{"compound": "lutecium (Lu)", "space_group": "P6_3/mmc", "system": "at 0.5 GPa", "method": "PET-OMAD-S (machine-learned potential)", "bulk modulus B0 [GPa]": 49, "measured": "Lu (hcp, P63/mmc) at ambient pressure: bulk modulus = 47.6 GPa"}
{"compound": "alpha-alane (aluminum trihydride)", "method": "DFT-LDA", "bulk modulus B0 [GPa]": 42, "measured": "bulk modulus = 40 GPa"}
{"compound": "ordered Zr0.5Ti0.5O2", "space_group": "I4_1/amd", "method": "PET-OMAD-S (machine-learned potential)", "bulk modulus B0 [GPa]": 194, "measured": "Zr0.5Ti0.5O2 (columbite-type (alpha-PbO2), disordered cations, Pbcn): bulk modulus = 144 GPa (ceramic, 300 K, high-pressure x-ray diffraction)"}
{"compound": "Ti3Ru2Al", "space_group": "P4/mmm", "method": "PET-OMat-S (machine-learned potential)", "bulk modulus B0 [GPa]": 164}
{"compound": "face-centered cubic rhenium", "method": "DFT-LDA", "bulk modulus B0 [GPa]": 409, "measured": "Re (P63/mmc): bulk modulus = 372 GPa (298 K, isothermal)"}
{"compound": "delta′-NbN", "space_group": "P63/mmc", "method": "DFT (PBEsol)", "bulk modulus B0 [GPa]": 343, "measured": "NbN (hexagonal epsilon, P63/mmc): bulk modulus = 373 GPa (ceramic, 300 K, ultrasonic measurements)"}
{"compound": "Sc2BiSb", "space_group": "P4/mmm", "method": "DFT (PBEsol)", "bulk modulus B0 [GPa]": 68}
{"compound": "B1 rubidium hydride", "method": "DFT (PBE)", "bulk modulus B0 [GPa]": 11, "measured": "bulk modulus = 10 GPa (powder, high-pressure X-ray diffraction)"}
{"compound": "clausthalite (lead monoselenide)", "method": "DFT-LDA", "bulk modulus B0 [GPa]": 60, "measured": "bulk modulus = 54 GPa (cubic, from single-crystal elastic constants)"}
{"compound": "In3P2Sb", "space_group": "Imm2", "method": "DFT (PBEsol)", "bulk modulus B0 [GPa]": 57}
{"compound": "hcp elemental cadmium", "method": "DFT (PBEsol)", "remark": "doubtful: the k-mesh, or the interpolation on it, may be too coarse", "bulk modulus B0 [GPa]": 59, "measured": "bulk modulus = 48.8 GPa (hexagonal, single crystal, 300 K, Reuss value from single-crystal elastic constants)"}
{"compound": "TiNbH4", "space_group": "P4/mmm", "method": "PET-OMAD-S (machine-learned potential)", "bulk modulus B0 [GPa]": 158}
{"compound": "PbFCl-type BaFI", "method": "DFT (PBEsol)", "bulk modulus B0 [GPa]": 34, "measured": "bulk modulus = 47 GPa"}
{"compound": "rock-salt RbI", "space_group": "Fm-3m", "method": "DFT (PBE)", "bulk modulus B0 [GPa]": 9, "measured": "bulk modulus = 10.49 GPa (NaCl structure, ultrasonic)"}
{"compound": "BaGaGeH", "space_group": "P3m1", "method": "DFT (PBEsol)", "bulk modulus B0 [GPa]": 49}
{"compound": "HfNbN", "space_group": "P3m1", "method": "DFT (PBEsol)", "bulk modulus B0 [GPa]": 226}